Calculated properties

[rev-vdW-DF2] ZrMo2Se8 [#164]: volume per atom = 28.3 Å³/atom
[r2SCAN+rVV10] Ag4Co3IrTe8 [#166]: ΔHf = -0.03 eV/atom
[DFT (r2SCAN)] SnAs2Se2Te2 [#119]: ΔHf = 0.06 eV/atom
[PET-OMat-S (machine-learned potential)] Sr2La2NiW2O12 [#166] (remark: without LO-TO splitting): maximum zone-center phonon frequency (no LO-TO splitting) = 824 cm⁻¹
[LAK] BaPdAs [P-6m2]: mean magnitude of the group velocity on the Fermi surface = 5.057 10⁵ m/s
[MACE-MPA-0 (machine-learned potential)] ordered GeS0.2Te0.8 [#44]: volume per atom = 27.2 Å³/atom
[hybrid DFT (HSE06)] YCoGa5 [#123], in the UCoGa5 lattice: calculated bandgap = 0.00 eV [measured: unstrained YCoGa5 (P4/mmm): band gap 0 eV (a metal, no gap)]
[LAK] LaOs2In2B [#123] (remark: doubtful: it includes the strain energy of another functional's geometry): ΔHf = -0.25 eV/atom
[DFT-PBEsol] Zr4TiRuN6 [#38]: average DOS within approximately ±0.4 eV of the Fermi level = 0.400 states/eV per atom
[AM05] Co3Pt2Pd2Ni [#115]: average DOS within approximately ±0.2 eV of the Fermi level = 1.373 states/eV per atom, spin polarisation of the electronic states near the Fermi level = -70.38 %, highest spin moment of any atom = 1.929 μ_B
[GW (G₀W₀@HSE06)] Al3B3N3SbP2 [#157], ε_biax = +0.75% in the (0001) plane: calculated bandgap = 1.75 eV
[MACE-MPA-0 (machine-learned potential)] Mn2In3 [#83] (remark: not the ground state): lowest zone-centre optic mode frequency (negative when imaginary) = 52.79 cm⁻¹